Al$_{3}$MnNi$_{4}$ (space group Im$\bar{3}$m) by SevenNet-0 (machine-learned potential) => bulk modulus 144 GPa
akimotoite (MgSiO$_{3}$), uniaxial strain ε = +2% along [0001] by PET-OMat-S (machine-learned potential) => lowest optical phonon at the zone centre (negative if imaginary) 250.5 cm⁻¹
Zn$_{5}$S$_{4}$Se (space group R3m), uniaxial strain ε = +1% along [1$\bar{1}$00] by DFT-PBEsol => mean electron effective mass 0.15 electron masses
Al$_{2}$CaSrO$_{6}$ (space group P4/mmm), uniaxial strain ε = -0.75% along [001] by LDA (VWN) => density of states within about 0.2 eV of the Fermi level 0.643 states/eV per atom
AlBe (space group P$\bar{6}$m2), under 6 GPa pressure by DFT (LDA) => lattice constant a 2.638 Å, lattice constant c 3.885 Å, density 2.553 g/cm³, mean distance to the nearest neighbour 2.469 Å, shortest distance from Be to its first shell of neighbours 2.469 Å, longest distance from Be to its first shell of neighbours 2.638 Å
In$_{2}$CaSi$_{2}$ (space group P4mm), (001)-plane biaxial strain: +2%, cell clamped out of plane by rSCAN => density of states within about 0.2 eV of the Fermi level 0.183 states/eV per atom
ReMo$_{2}$NbS$_{8}$ (space group P3m1), (0001)-plane biaxial strain: +3%, cell clamped out of plane by rev-vdW-DF2 => net magnetic moment 0.02 μB per atom
cubic perovskite cesium cadmium fluoride (space group #221), (001)-plane biaxial strain: -0.8% by DFT-PBEsol => volume 17.5 Å³ per atom
CoNi3Ge2Si2 (space group Pm), +3% uniaxial strain along [010], other dimensions held by DFT-PBE => calculated band gap 0.00 eV
In5GaSb6 (space group C2/m), at 2 GPa by DFT-r2SCAN => lattice constant a 13.18 Å, lattice constant b 6.002 Å, lattice constant c 8.533 Å, density 7.148 g/cm³, mean distance to the nearest neighbour 2.931 Å, shortest distance from Sb to its first shell of neighbours 2.851 Å
chalcopyrite ZnSiAs$_{2}$ (space group I$\bar{4}$2d), -3% (100) biaxial strain by PBEsol+U => calculated smallest direct gap 0.772 eV [experiment: unstrained ZnSiAs2 (chalcopyrite, I-42d): smallest direct gap 2.13 eV (298 K)]
LaMg$_{4}$Ca (space group F$\bar{4}$3m) by DFT-r2SCAN => formation energy -0.14 eV per atom
Sn$_{2}$TiGeO$_{8}$ (space group Cmm2) by DFT-r2SCAN => hole mass (harmonic mean over directions) 1.547 m_e
Na$_{2}$K$_{2}$H$_{4}$SeS$_{3}$ (space group Cm) by DFT-PBE => volume 22.0 Å³ per atom
Bi$_{3}$TiHfCu (space group Pmm2), in the CuHfTiSb$_{3}$ lattice by DFT-PBEsol => mean distance to the nearest neighbour 2.801 Å, mean distance from the Bi site to its first shell of neighbours 2.829 Å
Ti$_{2}$LaKO$_{6}$ (space group Amm2) by DFT-r2SCAN (remark: without LO-TO splitting) => highest zone-center phonon frequency 745 cm⁻¹
ScPb2TaO6 (space group Amm2) by PET-OMat-S (machine-learned potential) (remark: without LO-TO splitting) => highest zone-center phonon frequency 722 cm⁻¹ [experiment: ScPb2TaO6 (Fm-3m): highest zone-centre phonon 823 cm⁻¹ (single crystal, Raman scattering)]
NaCsF$_{2}$ (space group R$\bar{3}$m) by SevenNet-0 (machine-learned potential) => shear modulus (Hill average) 9.65 GPa, Young's modulus (Hill average) 25.76 GPa, elastic constant C11 37.69 GPa, elastic constant C12 23.74 GPa, elastic constant C13 16.04 GPa, elastic constant C33 46.91 GPa
Zn$_{2}$SeTe (space group R3m), uniaxial strain ε = -2% along [0001] by RPBE (remark: without LO-TO splitting) => highest zone-center phonon frequency 206 cm⁻¹
Al$_{2}$NP (space group P$\bar{4}$m2) by DFT-r2SCAN => density of states within about 0.2 eV of the Fermi level 0.044 states/eV per atom
Mg2Cd2SSeTe2 (space group Pmm2), -1% biaxial strain in the (001) plane by DFT-PBE => volume 30.2 Å³ per atom
2H-GaSb, uniaxial strain ε = +2.4% along [11$\bar{2}$0] by SevenNet-l3i5 (machine-learned potential) => lowest optical phonon at the zone centre (negative if imaginary) 42.83 cm⁻¹
PtRuGeSi (space group P21) by PET-OMat-S (machine-learned potential) => lowest optical phonon at the zone centre (negative if imaginary) 57.28 cm⁻¹
CuAu-type GaInP$_{2}$, in the InAlP$_{2}$ lattice by revTPSS => mean electron effective mass 0.09 electron masses [experiment: GaInP2 (alloy, F-43m): electron mass 0.092 m_e (film, optically detected cyclotron resonance)]